HSE06@PBE predicts that a neutral oxygen-site vacancy (V(O)) (next to 1 Nb) in ordered LiTa0.5Nb0.5O3 (#38) (calculated in a cell of 30 atoms) has a theoretical widest band gap in the vicinity of the Fermi level of 3.260 eV and a theoretical occupied-unoccupied gap of 2.141 eV.

DFT-PBE gives ordered AlP0.25Sb0.25As0.5 (#8) (remark: doubtful) an average ε_∞ of 9.991 and a mean long-wavelength refractive index of 3.161.

DFT-PBEsol predicts that neutral yttrium on the niobium site (Y(Nb)) (6-fold site) in Nb2ScYO8 (#3) (calculated in a cell of 24 atoms) has a net spin magnetic moment per cell of 2 Bohr magnetons and a maximum spin magnetic moment on a single atom of 0.250 Bohr magnetons.

DFT-PBE gives a ferroelectric lithium metaniobate(11-20) slab (5.2 Å thick) an IP of 6.3 eV.

DFT-PBE predicts that a SnCSi6(11-20) slab (#160) (7.5 Å thick) has an avg. NN distance r_NN of 2.128 angstrom, a film thickness t from the outermost nuclear positions of 5.859 angstrom and a shortest interatomic distance of 1.901 angstrom.

r²SCAN+D3(BJ) gives a sheet of WSSe (P-3m1) (1 layer) (remark: doubtful) an IP of 6.0 eV.

PET-OMAD-S (machine-learned potential) predicts that Y2MgSe4 (Fd-3m) has a bulk modulus B of 53 GPa.

DFT-PBEsol predicts that Nb2VSi6 (C222) has a bulk modulus B of 186 GPa.

LAK predicts that HgCd3RbAs3 (#25) (remark: doubtful: the gap is so narrow that the bands may be inverted) has an average electron effective mass of 0.20 m_e.

DFT (r2SCAN) gives a tin-on-hafnium substitution (Sn(Hf)) in hafnium(IV) oxide (HfO2) (#137) (1-in-8 replacement) (remark: doubtful) a theoretical widest band gap in the vicinity of the Fermi level of 4.733 eV and a theoretical occupied-unoccupied gap of 4.733 eV. Experiment gives undoped HfO2 (P21/c) a band gap of 5.9 eV.

revTPSS gives a rutile tin(IV) oxide(001) slab (6.4 Å thick) an IP of 6.9 eV. Experimentally, SnO2 (rutile, P42/mnm) has an ionisation energy of 8.5 eV.

hybrid DFT (HSE06) gives neutral bismuth on the selenium site (Bi(Se)) in tetradymite-type Bi2Se2Te (calculated in a cell of 35 atoms) a theoretical widest band gap in the vicinity of the Fermi level of 0.579 eV, a theoretical occupied-unoccupied gap of 0.157 eV and a maximum spin magnetic moment on a single atom of 0.131 Bohr magnetons. Measurements on undoped Bi2Se2Te (alloy, R-3m) find a band gap of 0.25 eV (ARPES at 10-80 K).

vdW-DF-C09 gives a titanium-on-vanadium substitution (Ti(V)) in NbVS4 (#187) (1-in-4 replacement) a density of states N(E) averaged over approximately E_F ± 0.4 eV of 0.590 states/eV per atom, a spin polarisation of the electronic states near the Fermi level of 5.87 %, a net spin magnetic moment per cell of 2.976 Bohr magnetons and a maximum spin magnetic moment on a single atom of 0.861 Bohr magnetons.

DFT-PBE predicts that TiRuO4 (#65) has a lattice parameter a of 6.547 angstrom, a cell parameter along the b axis of 6.662 angstrom, a lattice parameter c of 2.968 angstrom, a theoretical density of 5.463 g/cm^3, an avg. NN distance r_NN of 1.972 angstrom and a shortest interatomic distance of 1.955 angstrom.

MACE-MPA-0 (machine-learned potential) predicts that a neutral N interstitial in PtZn2 (Fm-3m) (24-atom cell, from the pure elements) has an E_f of 2.0 eV.

DFT (LDA) predicts that a CuBiSeO(100) slab (#129) (5.8 Å thick) has an electron work function of 4.2 eV.